DFT results

At the LDA level, Cu incorporated on the Ni sublattice (site 2 of 4) in RhCo5Ni4 (space group P1) (1-in-12 replacement) (remark: doubtful: it includes the strain energy of another functional's geometry) shows a substitution energy of 0.36 eV.
According to HSE06, the (100) face of HfNbSn (space group I4/mmm) (6.0 Å slab) has a work function of 4.29 eV.
At the PBEsol level, the (100) surface of AuCu5 (space group Cmmm) (7.3 Å film) shows a computed band gap of 0.00 eV.
According to r²SCAN, Sb incorporated on the Al sublattice in Ti4AlN3 MAX phase (x_Sb = 25%) has a lattice constant a of 3.011 Å, a lattice constant c of 23.32 Å, a mean distance from the doped site to its 12 nearest neighbours of 2.942 Å and a change in volume per atom of 1.357 %.
According to HSE06, the (010) surface of TiCo6Al5 (space group Cmmm) (18.1 Å film) has a computed band gap of 0.00 eV.
According to PBEsol, the (110) face of MnRhCoZn (space group F-43m) (4.1 Å slab) has a density of states within about 0.2 eV of the Fermi level of 1.237 states/eV per atom, a spin polarisation near the Fermi level of -44.06 % and a largest spin moment on one atom of 3.567 μB.
According to OFR2, NbAu4 (space group I4/mmm) has a density of states within about 0.2 eV of the Fermi level of 0.504 states/eV per atom.
At the PBEsol level, a neutral S monovacancy in La8AsSe4S3 (space group R-3m) (32-atom host supercell, chemical potentials taken from the elemental phases) shows a defect formation energy of 5.11 eV.
At the HSE12s level, the (110) surface of HgSb2 (space group I41/amd) (10.3 Å film) (remark: doubtful: it includes the strain energy of another functional's geometry) shows a surface energy of 0.42 J/m².
At the r²SCAN+D3(BJ)+SOC level, the (110) face of AgCu2Al (space group P4mm) (6.5 Å slab) (remark: doubtful: it includes the strain energy of another functional's geometry) shows a surface energy of 1.63 J/m².
At the HISS level, KZrSe2F (space group P21/m) shows a computed band gap of 2.33 eV.
According to HSE06, the (010) face of IrSn4 (space group Ccce) (17.2 Å slab) has a computed band gap of 0.00 eV. Experiment gives bulk IrSn4 (I41/acd) a band gap of 0 eV (a metal, no gap).
At the SCAN+rVV10 level, Ti3Co2Cu3 (space group P-62m) (remark: doubtful: it includes the strain energy of another functional's geometry) shows an energy of formation of -0.23 eV per atom.
At the LDA level, Mo3S5Se (space group P3m1) shows a computed widest gap near the Fermi level of 0.626 eV and a computed gap between filled and empty levels of 0.626 eV.
According to PBEsol, CdSn8 (space group I4/mmm) has a computed band gap of 0.00 eV.
According to vdW-DF-cx, the (10-11) face of HfNi6Ge6 (space group P6/mmm) (11.4 Å slab) (remark: doubtful: it includes the strain energy of another functional's geometry) has a surface energy of 1.64 J/m².
At the DD-PBE0 level, Ge substituting for O (next to 3 Nb) in B-Nb2O5 (space group C2/c) (1 in 20) shows a computed widest gap near the Fermi level of 2.285 eV and a computed gap between filled and empty levels of 1.368 eV. In experiments on Nb2O5 (phase not stated), the band gap is 3.4 eV (n-type).
At the PBEsol level, Nb2W3Mo6 (space group C2/m) shows a density of states within about 0.4 eV of the Fermi level of 0.540 states/eV per atom.
According to SOGGA, the (11-20) face of Sc4Au3In (space group R-3m) (9.6 Å slab) has a work function of 3.74 eV.
According to r²SCAN+D3(BJ)-ATM, the (010) face of MgCdSeTe (space group Cc) (17.6 Å slab) has an electron affinity of 3.73 eV.
According to r²SCAN+rVV10, a nanosheet of Ge2BiSb3Te8 (space group Pm) (1-layer) has an energy of formation of -0.07 eV per atom.
At the PBEsol level, Ca6Sc2Cu5Au3 (space group I4mm) shows a computed band gap of 0.00 eV.
According to r²SCAN+D3(BJ), NbSe2 (niobium(IV) selenide) (space group Cmcm) has a volume of 22.3 Å³ per atom. In the lab, NbSe2 (P-6m2) shows a volume of 22.24 Å³/atom (diffraction).
According to r²SCAN, a neutral Ni monovacancy in Ru2Ir9Ni (space group P4/mmm) (48-atom supercell) has a mean outward shift of the defect site's first shell of neighbours of -0.013 Å and a largest shift of a host atom of 0.032 Å.
At the HSE06 level, the (101) face of Au8Al (space group I4/mmm) (10.8 Å slab) shows a computed band gap of 0.00 eV.
At the PBEsol level, In3PAs2 (space group Pm) shows an elastic Debye temperature of 248.4 K.
According to PBEsol, Cs2Rb2HgBi2 (space group R-3m) has a computed widest gap near the Fermi level of 0.392 eV and a computed gap between filled and empty levels of 0.392 eV.
According to HSE06, the (100) surface of CsLiCdTe2 (space group I-4m2) (11.5 Å film) has a computed band gap of 2.19 eV.
At the r²SCAN+SOC level, Bi incorporated on the Sn sublattice in Sc5Sn3 (space group P63/mcm) (1-in-12 replacement) shows a density of states within about 0.4 eV of the Fermi level of 0.690 states/eV per atom.
According to HSE06, MgSc2Pd3 (space group P4/mmm) (remark: doubtful: it includes the strain energy of another functional's geometry) has an energy of formation of -1.00 eV per atom.
According to rev-vdW-DF2, the (100) face of NbWMo3 (space group I4mm) (11.1 Å slab) has a work function of 3.78 eV.
At the rev-vdW-DF2 level, SrMgGaGe2 (space group I-4m2) (remark: doubtful: it includes the strain energy of another functional's geometry) shows an energy of formation of -0.37 eV per atom.